Ti3Mo4C7 [R3m, rhombohedral] was studied in r²SCAN, where its enthalpy of formation equals -0.55 eV/atom.
Within r²SCAN, Sr2Pb [Pnma] is found to have an enthalpy of formation of -0.69 eV/atom.
WO3 [Iba2] was studied in HSE, where its enthalpy of formation equals -2.08 eV/atom. Measurements on WO3 (monoclinic, P21/c) find a formation enthalpy of -842.7 kJ/mol (298 K).
Within r²SCAN, CdTa2O6 (cadmium metatantalate) [Pnma, orthorhombic] is found to have an enthalpy of formation of -2.74 eV/atom.
Within r²SCAN, RbGeF3 [Pna2_1, orthorhombic] is found to have an enthalpy of formation of -2.63 eV/atom.
Within r2SCAN+rVV10, GeSi3S8 [P-4, tetragonal] is found to have an enthalpy of formation of -0.66 eV/atom.
Within r2SCAN+rVV10, TlBa4Pb2InO12 [R-3, rhombohedral] is found to have an enthalpy of formation of -1.90 eV/atom.
Within r2SCAN+U, TlFeF4 [P2_1/m, monoclinic] is found to have an enthalpy of formation of -2.44 eV/atom.
Mg2OsTcO6 [R3, rhombohedral] was studied in r²SCAN, where its enthalpy of formation equals -1.94 eV/atom.
CdGa2SnAs4 [I-42m, tetragonal] was studied in r2SCAN+rVV10, where its enthalpy of formation equals -0.29 eV/atom.
GeP2 (germanium diphosphide) [P-3m1, trigonal] was studied in optB86b-vdW, where its enthalpy of formation equals 0.13 eV/atom.
Within HSE06+D3, SiSe2 [P-3m1] is found to have an enthalpy of formation of -0.44 eV/atom. When SiSe2 (Ibam) is measured, the formation enthalpy is -180 kJ/mol (298 K, thermochemical tables).
Within r²SCAN, LiB2C2 [Pnnm, orthorhombic] is found to have an enthalpy of formation of -0.09 eV/atom.
Sr2AlWO6 [Fm-3m, cubic] was studied in r²SCAN, where its enthalpy of formation equals -3.00 eV/atom.
Within r2SCAN+rVV10, Zn3ZrSb8O17 [P1, triclinic] is found to have an enthalpy of formation of -1.69 eV/atom.
Within r²SCAN, GaTi3Ge3TaO16 [Cmmm, orthorhombic] is found to have an enthalpy of formation of -2.57 eV/atom.